- LaY3Au4Ge4 (C2/m, no. 12): PET-OMAD-S (machine-learned potential) atomic volume 21.3 Å³/atom
- Ba2Nb2O7 (C2/m): DFT (PBEsol) atomic volume 20.0 Å³/atom
- SrRhF6 (R-3m, no. 166): CHGNet 0.3.0 (machine-learned potential) atomic volume 13.7 Å³/atom
- ordered MgSe0.4S0.4Te0.2 (Cm, no. 8): PET-OMAD-S (machine-learned potential) atomic volume 20.2 Å³/atom
- NaInP (P-1, no. 2): DFT (PBEsol) atomic volume 24.8 Å³/atom
- Ti2CrCN2 (Immm, no. 71): DFT (PBEsol) atomic volume 9.1 Å³/atom
- LaAu4Ag2 (I4/mmm, no. 139): DFT (PBEsol) atomic volume 19.5 Å³/atom
- PdCu3 (P6_3/mmc, no. 194): r2SCAN+D3(BJ) atomic volume 12.1 Å³/atom; vs measured: PdCu3 (P4/mmm): volume 12.50 Å³/atom (diffraction)
- ZrPd2Al5 (I4/mmm, no. 139): MACE-MPA-0 (machine-learned potential) atomic volume 15.9 Å³/atom
- HfZr5GaSb2 (Amm2): DFT (PBEsol) atomic volume 21.2 Å³/atom
- Mg3Be3NiO8 (C2/m, no. 12): r2SCAN meta-GGA atomic volume 8.2 Å³/atom
- Au3TaSe3S (R3m, no. 160): DFT (PBEsol) atomic volume 26.6 Å³/atom
- Nb4CrFeB4 (P4/m, no. 83): MACE-MPA-0 (machine-learned potential) atomic volume 11.4 Å³/atom
- Rb4PtP2 (C2/m, no. 12): MACE-MPA-0 (machine-learned potential) atomic volume 39.0 Å³/atom
- ordered PbTe0.5Se0.5 (Pmmm, no. 47): rev-vdW-DF2 atomic volume 31.9 Å³/atom
- ordered Ba0.2Ca0.8Te0.4Se0.6 (Cm, no. 8): r2SCAN meta-GGA atomic volume 30.8 Å³/atom